{"formula": "Ga₃CsTe₈Cl₁₂", "sg": "P1", "case": "start: HSE06", "xc": "G0W0@HSE06", "least direct gap by G0W0 from HSE06 [eV]": 1.99, "excess of the least direct gap over the band gap by G0W0 from HSE06 [eV]": 0.01}
{"formula": "triclinic WO3", "sg": "P-1", "xc": "G0W0@HSE06", "least direct gap by G0W0 from HSE06 [eV]": 3.50, "excess of the least direct gap over the band gap by G0W0 from HSE06 [eV]": 0.00, "expt.": "band gap = 2.75 eV (triclinic delta)"}
{"formula": "In3As4F9", "sg": "R-3m", "case": "start: HSE06", "xc": "G0W0@HSE06", "least direct gap by G0W0 from HSE06 [eV]": 2.35, "excess of the least direct gap over the band gap by G0W0 from HSE06 [eV]": 0.00}
{"formula": "W₂PdMgO₈", "sg": "P4₂/mmc", "case": "start: HSE06", "xc": "G0W0@HSE06", "least direct gap by G0W0 from HSE06 [eV]": 5.43, "excess of the least direct gap over the band gap by G0W0 from HSE06 [eV]": 0.02}